Experimentally, MnRh (Pm-3m) has a = 3.051 Å (β (CsCl type), quenched from 900/550 °C). According to PBE, B2 MnRh has an a-axis lattice constant of 3.033 Å, a mass density of 9.398 g/cm^3 and a nearest-neighbor distance averaged over all atoms of 2.626 Å.

At the LDA level, Li2HfO3 (space group C2/m) (remark: without LO-TO splitting) shows an ω_max(Γ) of 668 cm^-1.

At the PET-OMAD-S (machine-learned potential) level, YSc4N5 (space group C2/m) (-3% biaxial strain in the (010) plane) shows an average volume per atom of 11.3 Å^3/atom.

According to MACE-MPA-0 (machine-learned potential), PbGe (space group I-4m2) has an average volume per atom of 26.2 Å^3/atom.

At the PBEsol level, TaN (space group P63mc) (remark: without LO-TO splitting) shows an ω_max(Γ) of 663 cm^-1.

According to LDA, TiS2 (space group P-3m1) (remark: without LO-TO splitting) has an ω_max(Γ) of 394 cm^-1.

Experiment gives MoSSe (Janus 2H-type monolayer, P3m1) a highest zone-centre phonon of 444 cm⁻¹ (monolayer, 10 K, Raman). At the PBE+D3(BJ) level, MoSSe (space group P-6m2) (-1.6% uniaxial strain along [1-100]) (remark: without LO-TO splitting) shows an ω_max(Γ) of 459 cm^-1.

Experiment gives PbSe0.5Te0.5 (alloy, Fm-3m) a band gap of 0.3 eV (300 K, optical gap). According to r2SCAN, Pb2SeTe (space group Cm) has a theoretical minimum vertical band gap of 0.927 eV.